HgCd₅S₃Se₃ (space group P3m1, #156) by HSE06 => theoretical VBM–CBM gap 1.16 eV
Y₂AsPS₈ (space group I4̄m2, #119) by PBEsol => V/N 23.5 Å3/atom
CuSe (space group P4/nmm, #129), +1.6% biaxial strain in the (001) plane by LDA => V/N 18.2 Å3/atom [observed: unstrained CuSe (P63/mmc): volume = 19.31 Å³/atom (diffraction)]
B₃N₂As (space group P3m1, #156) by GFN1-xTB (tight binding) => theoretical min. direct gap 0.803 eV
AlBiY₂O₆ (space group Fm3̄m, #225) by PBEsol (remark: doubtful: the gap is so narrow that the bands may be inverted) => electron effective mass m* 0.56 m₀
AlZrNbN₃ (space group I4mm, #107), on the lattice of NbZrCrN3 by r2SCAN => N(E) within ~0.4 eV of E_F 0.280 states/eV per atom
Pb₃S₂Se (space group I4/mmm, #139), +1% biaxial strain in the (001) plane by revPBE => theoretical min. direct gap 0.414 eV
GaScO₃ (space group R32, #155) by r2SCAN => single-crystal elastic constant C33 307.4 GPa, single-crystal elastic constant C44 83.27 GPa, ν_VRH 0.311, polycrystalline longitudinal sound velocity 8.060 km s⁻¹, transverse wave speed c_T in a polycrystalline solid 4.218 km s⁻¹, Debye temperature derived from elastic moduli 638.1 K
Sn₂Ge₂SeTe₃, two-dimensional crystal, +0.8% biaxial strain in its plane by LDA => theoretical min. direct gap 0.360 eV
Bi₂Se₃, two-dimensional crystal by PBE => E_vac − E_CBM 5.12 eV
NiCoFe₂ (space group P4/mmm, #123), on the lattice of Fe2CoPd by EAM (force field) (remark: without LO-TO splitting) => highest optical phonon frequency at Γ 234 cm⁻¹
Hg2SSe (space group P3m1) by HSE03 => theoretical VBM–CBM gap 0.00 eV
CeAg₂As₂ (space group P3̄m1, #164) by PBEsol => reciprocal of the direction-averaged inverse hole effective mass 0.842 m₀
PbMg2N2 (space group P-3m1), on the lattice of CaMg2N2 by PBEsol (remark: doubtful: the gap is so narrow that the bands may be crossed or inverted) => theoretical min. direct gap 0.188 eV
Mn₂TmGeC (space group Cmcm, #63) by PBE => enthalpy of formation -0.41 eV atom⁻¹
TiO₂ (space group P3₂21, #154), -1.6% uniaxial strain along [1-100] by r2SCAN => theoretical VBM–CBM gap 3.88 eV [observed: unstrained TiO2 (tetragonal): band gap = 3.05 eV]
Fe2PtNi5 (space group Pmm2) by vdW-DF-C09 => net spin moment 1.17 μB/atom
Pd4SiGe3 (space group P21/m), at 3 GPa by PBEsol => N(E) within ~0.4 eV of E_F 0.271 states/eV per atom
Al₇Cu₃Co₄ (space group P3m1, #156), -0.8% uniaxial strain along [11-20] by PBE => N(E) within ~0.4 eV of E_F 0.633 states/eV per atom, spin polarisation in the vicinity of the Fermi level -30.75 %, largest local spin magnetic moment μ_spin 1.187 μ_B, strain energy per atom 0.363 meV/atom, σ_uniaxial (tensile > 0) -1.123 GPa
Cs5RbCl6 (space group P2/m) by PBE => electron effective mass m* 0.37 m₀
GePb4C (space group Cm) by PET-MAD-S 1.6 (machine-learned potential) (remark: without LO-TO splitting) => highest optical phonon frequency at Γ 604 cm⁻¹
MoTe₂, two-dimensional crystal, -0.75% uniaxial strain in its plane, at right angles to a shortest lattice vector by PW91 (remark: doubtful) => N(E) within ~0.2 eV of E_F 0.199 states/eV per atom
CrTaP₈ (space group C2, #5), +2% biaxial strain in the (001) plane by PBEsol => N(E) within ~0.2 eV of E_F 0.263 states/eV per atom, strain energy per atom 13.67 meV/atom, mean in-plane normal stress in the tension-positive convention 6.747 GPa
Cu₃AgCo (space group I4mm, #107), -0.8% biaxial strain in the (001) plane by PBEsol => strain component in the direction normal to (001) 1.160 %
TaCrN2 (space group P-6m2) by PBE => V/N 9.7 Å3/atom
TlI (space group Cmcm) by HSE06 => theoretical min. direct gap 2.500 eV [observed: band gap = 2.79 eV]
Mo2SSeTe2 (space group P-6m2), P-6m2 order with 0% unlike pairs by LDA => V/N 20.7 Å3/atom
SnSi2Ge3 (space group Cm), Cm order with 50% unlike pairs by LDA => enthalpy of formation 0.06 eV atom⁻¹
hcp In by vdW-DF => theoretical VBM–CBM gap 0.00 eV [observed: In (phase not stated): band gap = 0 eV (a metal, no gap)]
wurtzite GaAs, +1.5% uniaxial strain along [0001] by PW91 => strain energy per atom 1.988 meV/atom, σ_uniaxial (tensile > 0) 1.868 GPa
RuPtPdNi (space group Pmmm) by PBEsol => N(E) within ~0.2 eV of E_F 1.510 states/eV per atom
AlF3 (space group Pm-3m) by r2SCAN => electron effective mass m* 0.57 m₀